{"compound": "CH₆N₃O₄Re", "space_group": "P1̄, no. 2", "system": "at 6 gigapascals", "method": "rVV10", "volume [Å³ per atom]": 8.6, "lab value": "CH6N3O4Re (P-1) at ambient pressure: volume = 10.30 Å³/atom (100 K, diffraction)"}
{"compound": "Cr3Zn", "space_group": "Cmmm", "method": "SevenNet-0 (machine-learned potential)", "volume [Å³ per atom]": 12.1}